Within DFT (PBEsol), a (100) slab of titanium monosilicide in Cmmm, #65 (7.2-Å-thick slab) is found to have a surface energy per unit area of 1.8 J/m².
ordered CdS0.4Se0.4Te0.2 in I-4m2, #119 was studied in Stillinger-Weber (force field) (remark: without LO-TO splitting), where its maximum zone-center phonon frequency (no LO-TO splitting) equals 372 cm^-1.
A sheet of 1T-VTe2 in P-3m1 (2 layers) was studied in DFT (PBE), where its net magnetic moment μ equals 0.2 μB/atom.
Within rev-vdW-DF2, the (110) surface of TiWSi4 in F222 (6.1 Å film) (remark: doubtful: it includes the strain energy of another functional's geometry) is found to have a surface energy per unit area of 2.6 J/m².
Within LDA (VWN), a (001) slab of rock-salt hafnium mononitride (13.5-Å-thick slab) (remark: doubtful: it includes the strain energy of another functional's geometry) is found to have a surface energy per unit area of 1.9 J/m².
Within MS2, a (010) slab of monoclinic sodium hydroxide (10.1-Å-thick slab) is found to have an E_vac − E_VBM of 4.2 eV.
Within HSE06 hybrid DFT, a (11-20) slab of scandia in R3m, #160 (10.2-Å-thick slab) is found to have a calculated band gap of 4.9 eV. In the lab, bulk Sc2O3 (cubic, Ia-3) shows a band gap of 6.0 eV.
Within PBE+D3(BJ), a 2D form of CuNi2I6 in C2/m, #12 (number of layers: 2) (remark: not the ground state) is found to have a net magnetic moment μ of 0.4 μB/atom.
Within BLYP, Ta3Mo2 in Fmmm, #69 (remark: doubtful: it includes the strain energy of another functional's geometry) is found to have an enthalpy of formation of 0.0 eV atom⁻¹.
A vanadium-for-Ti substitution in ZrTiNbN3 in I4mm, #107 (substitution level 1/5) was studied in MACE-MPA-0 (machine-learned potential), where its substitution energy equals 1.4 eV.
Within r2SCAN meta-GGA, YNi2Si2 in I4/mmm, #139 is found to have a density of states within about 0.4 eV of the Fermi energy of 0.570 states/eV per atom.
thallium indium disulfide in I222, #23 was studied in DFT (PBEsol), where its average volume per atom equals 25 Å³/atom. In the lab, TlInS2 (P63/mmc) shows a volume of 23.63 Å³/atom (diffraction).
A (11-20) slab of WC-type niobium mononitride (7.3-Å-thick slab) was studied in DFT (PBEsol), where its electron work function equals 4.1 eV. Experimentally, NbN (phase not stated) has a work function of 3.92 eV.
Within MACE-MPA-0 (machine-learned potential), a (110) slab of hafnon (hafnium orthosilicate) (7.0-Å-thick slab) is found to have a surface energy per unit area of 1.2 J/m².
Within PBE+D3(BJ), a 2D form of indium monotelluride in P63/mmc, #194 (layer count 1) is found to have an E_vac − E_VBM of 5.5 eV.
Within DFT-LDA, a (100) slab of ordered Ga0.4Al0.6As0.2Sb0.8 in Imm2, #44 (8.7-Å-thick slab) is found to have an electron affinity χ of 4.2 eV.
Within DFT (PBEsol), zinc tin antimonide in R3m, #160 is found to have a length of lattice vector a of 4.443 angstrom, a c lattice constant of 21.70 angstrom, a density of 5.742 g/cm³, a mean nearest-neighbour (NN) spacing of 2.680 angstrom and a shortest interatomic distance of 2.602 angstrom. As measured, ZnSnSb2 (phase not stated) has a density of 5.67 g/cm³ (298 K, X-ray).
A (110) slab of chromium disilicide in I4/mmm, #139 (6.5-Å-thick slab) was studied in r2SCAN meta-GGA (remark: doubtful: it includes the strain energy of another functional's geometry), where its surface energy per unit area equals 2.2 J/m².
Within LAK, sulvanite Cu3VS4 in P-43m, #215 is found to have an average volume per atom of 21 Å³/atom. As measured, Cu3VS4 (P-43m) has a volume of 19.59 Å³/atom (diffraction).
A 2D form of HfSnS2Se2 in P2/m, #10 (layer count 1) was studied in DFT-LDA (remark: doubtful), where its density of states within about 0.2 eV of the Fermi energy equals 0.173 states/eV per atom.
Within PBE+D3(BJ), ordered InP0.5As0.5 in P-4m2, #115 (remark: doubtful: the gap is so narrow that the bands may be crossed or inverted) is found to have a calculated band gap of 0.1 eV.
Within r2SCAN meta-GGA, ordered LiGaSi0.5Ge0.5 in P-4m2, #115 is found to have a compression modulus of 62 GPa.
A (001) slab of manganese metal in Fm-3m, #225 (10.5-Å-thick slab) was studied in DFT (PBE) (remark: doubtful), where its surface energy per unit area equals 3.5 J/m².
Within PBE+D3(BJ), TiSn2S4Se2 in P-3m1, #164 is found to have a length of lattice vector a of 3.635 angstrom and a c lattice constant of 17.37 angstrom.